First-principles data

compound, space group, system, theory, remark, result, observed
InGa3P3As, P3m1, -, DFT (PBEsol), -, lowest zone-centre optic mode frequency (negative when imaginary) 49.26 cm⁻¹, -
cesium sodium bismuth bromide CsNa2BiBr6, R3, -2.4% equibiaxial strain in (0001), DFT (r2SCAN), -, computed min. direct gap 3.966 eV, -
LuInOSe2, P4/nmm, -, DFT (PBEsol), -, Hill shear modulus 32.02 GPa; E_VRH 84.81 GPa; ν_VRH 0.324; aggregate compressional wave velocity V_P 4.021 km s⁻¹; S-wave velocity of the polycrystalline material 2.050 km s⁻¹, -
MgAgSb, P63mc, -, LAK, -, DOS within ~0.2 eV of E_F 0.105 states/eV per atom, -
Ga3AlP2As2, R3m, +2% equibiaxial strain in (11-20), GFN1-xTB (tight binding), -, mean atomic volume 23.3 Å3/atom, -
intermetallic NbPt3, Pm-3m, "+1% (001) biaxial strain, out-of-plane dimension fixed", BEEF-vdW, -, DOS within ~0.2 eV of E_F 1.491 states/eV per atom; average Fermi velocity 2.179 10⁵ m/s; energy relative to the unstrained structure 4.833 meV/atom; ⟨σ_∥⟩ (tension positive) 4.721 GPa, -
ordered AlP0.625Sb0.375, Pm, +0.75% equibiaxial strain in (010), DFT (r2SCAN), without LO-TO splitting, ω_max(Γ) 442 cm⁻¹, -
NiRh2Ga3, P4/mmm, -, DFT (r2SCAN), -, "DOS within ~0.2 eV of E_F 0.456 states/eV per atom; isotropically averaged Drude plasma energy 4.921 eV; basal-plane Drude plasma energy ħω_p 5.250 eV; bare c-axis plasma frequency ω_p,c 4.185 eV; product of resistivity and electron mean free path, averaged over directions 12.79 10⁻¹⁶ Ω m²; ρλ perpendicular to the c-axis 11.64 10⁻¹⁶ Ω m²", -
intermetallic HfNbRuZn, I4/mmm, -, r2SCAN+SOC, -, mean atomic volume 16.6 Å3/atom, -
ordered HgSe0.75S0.25, Amm2, under 3 GPa, DFT (r2SCAN), -, unit-cell edge length a 4.335 Å; lattice parameter b 10.35 Å; cell parameter along the c axis 10.13 Å; theoretical density 7.827 g cm⁻³; average nearest-neighbor distance 2.555 Å; smallest first-neighbour distance of sulfur 2.491 Å, -
MoP, Cmcm, -, HISS, -, computed bandgap energy 0.00 eV, "MoP (P-6m2): band gap = 0 eV (a metal, no gap)"
Sc2SbO2, I4/mmm, -, DFT (PBEsol), -, formation enthalpy -2.66 eV atom⁻¹, -